ordered AlP₀.₅As₀.₅ (space group P4̄m2, No. 115), As-site Si, 1 out of 8 by r2SCAN => length of lattice vector a 3.923 Å, c-axis lattice parameter 11.27 Å, mean dopant–neighbour distance over the 4 closest atoms 2.448 Å, per-atom volume change ΔV/V_0 0.186 %
SrAl₂Te₄ (space group Cccm, No. 66), Te-site Sb (site 2 of 2), 1 out of 24 by HSE06 => length of lattice vector a 6.752 Å, lattice parameter b 11.82 Å, c-axis lattice parameter 11.82 Å, mean dopant–neighbour distance over the 2 closest atoms 2.660 Å, per-atom volume change ΔV/V_0 -0.005 %
WMoVSe₆ (space group Cm, No. 8) by r²SCAN+D3(BJ) => length of lattice vector a 13.01 Å, lattice parameter b 3.303 Å, c-axis lattice parameter 9.988 Å, density ρ 7.293 g cm⁻³, mean nearest-neighbor separation 2.499 Å, lattice angle β of the conventional cell 121.4 degrees
cubic Gd₂O₃, Gd-site Rh (site 1 of 2), 1 out of 16 by PBEsol => length of lattice vector a 10.64 Å, mean dopant–neighbour distance over the 6 closest atoms 2.119 Å, per-atom volume change ΔV/V_0 -2.219 %
delafossite CuInO₂, In-site W, 1 out of 7 by r2SCAN => length of lattice vector a 3.323 Å, c-axis lattice parameter 17.25 Å, mean dopant–neighbour distance over the 6 closest atoms 2.117 Å, per-atom volume change ΔV/V_0 -0.084 %
Cs3FeBr5 (space group I4/mcm), Cl substituting for Br (next to 1 Fe), 1 in 20 by HSE06 => length of lattice vector a 9.830 Å, c-axis lattice parameter 15.33 Å, average distance from the dopant site to its nearest neighbor 2.289 Å, per-atom volume change ΔV/V_0 -0.512 %
LaY3O6 (space group R3) by r2SCAN => length of lattice vector a 5.894 Å, c-axis lattice parameter 15.16 Å
Sr₂Au₄Zn₃Ga (space group C222, No. 21), Zn-site Al (4-fold site), 1 out of 9 by PBEsol => length of lattice vector a 6.329 Å, lattice parameter b 6.487 Å, c-axis lattice parameter 10.14 Å, mean dopant–neighbour distance over the 4 closest atoms 2.568 Å, per-atom volume change ΔV/V_0 -0.024 %
La₃AgAl₃Ge₂ (space group P6̄2m, No. 189) by r2SCAN => length of lattice vector a 7.365 Å, c-axis lattice parameter 4.478 Å, density ρ 5.927 g cm⁻³, mean nearest-neighbor separation 2.910 Å, shortest nearest-neighbor distance 2.795 Å
ordered Hf₀.₅Ti₃.₅CN (space group Pmm2, No. 25) by r2SCAN => length of lattice vector a 3.108 Å, lattice parameter b 7.031 Å, c-axis lattice parameter 7.185 Å
Ta₁₀Nb₃ (space group P1̄, No. 2) by r2SCAN => length of lattice vector a 5.477 Å, lattice parameter b 5.490 Å, c-axis lattice parameter 8.081 Å
TiNbV (space group P4/nmm) by r2SCAN => length of lattice vector a 3.200 Å, c-axis lattice parameter 9.484 Å
tetragonal double perovskite Cs₂AgAuCl₆, Cl-site I (next to 1 Ag), 1 out of 24 by r2SCAN => length of lattice vector a 7.356 Å, c-axis lattice parameter 11.32 Å, average distance from the dopant site to its nearest neighbor 2.646 Å, per-atom volume change ΔV/V_0 2.273 %
Ca₃ZnO (space group R3̄m, No. 166), O-site F, 1 out of 7 by r2SCAN => length of lattice vector a 6.817 Å, c-axis lattice parameter 8.351 Å, mean dopant–neighbour distance over the 6 closest atoms 2.507 Å, per-atom volume change ΔV/V_0 1.089 %
TiAu4 (space group C2/m), Cr substituting for Ti, 1 in 6 by r2SCAN => length of lattice vector a 9.217 Å, lattice parameter b 3.993 Å, c-axis lattice parameter 6.525 Å, mean dopant–neighbour distance over the 12 closest atoms 2.883 Å, per-atom volume change ΔV/V_0 0.090 %
Ga₆AlP₅As₂ (space group P1, No. 1), Ga-site Si (site 5 of 6), 1 out of 12 by r2SCAN => length of lattice vector a 3.938 Å, lattice parameter b 6.707 Å, c-axis lattice parameter 11.60 Å, mean dopant–neighbour distance over the 4 closest atoms 2.306 Å, per-atom volume change ΔV/V_0 -0.607 %
ordered Ga₀.₆₂₅Al₀.₃₇₅N (space group Pm, No. 6), Ga-site In (site 2 of 5), 20% In doping by HSE06 => length of lattice vector a 5.167 Å, lattice parameter b 3.190 Å, c-axis lattice parameter 11.11 Å, mean dopant–neighbour distance over the 4 closest atoms 2.106 Å, per-atom volume change ΔV/V_0 4.098 %
K₂NaInBr₄ (space group P2/m, No. 10), Na-site Pb, 1 out of 4 by r2SCAN => length of lattice vector a 7.822 Å, lattice parameter b 4.740 Å, c-axis lattice parameter 7.972 Å, mean dopant–neighbour distance over the 6 closest atoms 3.358 Å, per-atom volume change ΔV/V_0 1.867 %
Nb₅Ni₄P₄ (space group P1̄, No. 2), P-site As, 1 out of 8 by r2SCAN => length of lattice vector a 3.529 Å, lattice parameter b 7.266 Å, c-axis lattice parameter 7.255 Å, mean dopant–neighbour distance over the 3 closest atoms 2.295 Å, per-atom volume change ΔV/V_0 1.114 %
D022 VAl3 (space group I4/mmm), Zr substituting for Al (site 1 of 2), 1 in 27 by r2SCAN => length of lattice vector a 3.782 Å, c-axis lattice parameter 8.237 Å, mean dopant–neighbour distance over the 12 closest atoms 2.812 Å, per-atom volume change ΔV/V_0 1.973 %
ZnTiNb₂O₈ (space group P2, No. 3), Zn-site In, 1 out of 4 by r2SCAN => length of lattice vector a 4.712 Å, lattice parameter b 5.696 Å, c-axis lattice parameter 4.996 Å, mean dopant–neighbour distance over the 4 closest atoms 2.113 Å, per-atom volume change ΔV/V_0 1.210 %
elpasolite Cs₂AgBiBr₆ by r2SCAN => length of lattice vector a 11.34 Å [measured: a = 11.27 Å (cubic double perovskite, single crystal, single-crystal X-ray diffraction)]
Ba₂TaAs₃ (space group Cmcm, No. 63) by r2SCAN => length of lattice vector a 12.97 Å, lattice parameter b 9.179 Å, c-axis lattice parameter 5.783 Å, density ρ 6.566 g cm⁻³, mean nearest-neighbor separation 2.798 Å, shortest nearest-neighbor distance 2.461 Å
Y3PO3 (space group P-1) by r2SCAN => length of lattice vector a 3.699 Å, lattice parameter b 6.664 Å, c-axis lattice parameter 10.32 Å
ordered SrMg₂Sn₀.₅Ge₁.₅ (space group C222, No. 21), Sr-site Ba, 1 out of 6 by r2SCAN => length of lattice vector a 6.532 Å, lattice parameter b 6.558 Å, c-axis lattice parameter 11.50 Å, mean dopant–neighbour distance over the 16 closest atoms 3.620 Å, per-atom volume change ΔV/V_0 0.899 %
Au5Ag5Al2 (space group C2/m) by r2SCAN => length of lattice vector a 13.15 Å, lattice parameter b 4.391 Å, c-axis lattice parameter 8.333 Å
Pt₉ZnIn₂ (space group P4/mmm, No. 123), In-site Ag, 1 out of 4 by r2SCAN => length of lattice vector a 3.972 Å, c-axis lattice parameter 11.89 Å, mean dopant–neighbour distance over the 12 closest atoms 2.829 Å, per-atom volume change ΔV/V_0 -0.496 %
Sr₂AsCl (space group R3̄m, No. 166) by HSE06 => length of lattice vector a 4.516 Å, c-axis lattice parameter 21.48 Å, density ρ 3.751 g cm⁻³, mean nearest-neighbor separation 3.109 Å, shortest nearest-neighbor distance 3.051 Å
BaMnRhP₂ (space group I4̄m2, No. 119) by PBEsol => length of lattice vector a 3.913 Å, c-axis lattice parameter 12.09 Å, density ρ 6.405 g cm⁻³, mean nearest-neighbor separation 2.483 Å, shortest nearest-neighbor distance 2.268 Å
In₂Cu₂Sn (space group C2/c, No. 15) by PBEsol => length of lattice vector a 11.39 Å, lattice parameter b 6.017 Å, c-axis lattice parameter 6.667 Å, density ρ 8.027 g cm⁻³, mean nearest-neighbor separation 2.579 Å, lattice angle β of the conventional cell 120.6 degrees
chalcopyrite ZnSnP₂ (space group I4̄2d, No. 122), Sn-site Ta, 1 out of 8 by r2SCAN => length of lattice vector a 5.635 Å, c-axis lattice parameter 11.32 Å, mean dopant–neighbour distance over the 4 closest atoms 2.418 Å, per-atom volume change ΔV/V_0 -0.503 %
TiPdPb (space group F4̄3m, No. 216), Pb-site Sb, 1 out of 8 by r2SCAN => length of lattice vector a 6.258 Å, mean dopant–neighbour distance over the 4 closest atoms 2.643 Å, per-atom volume change ΔV/V_0 -0.482 %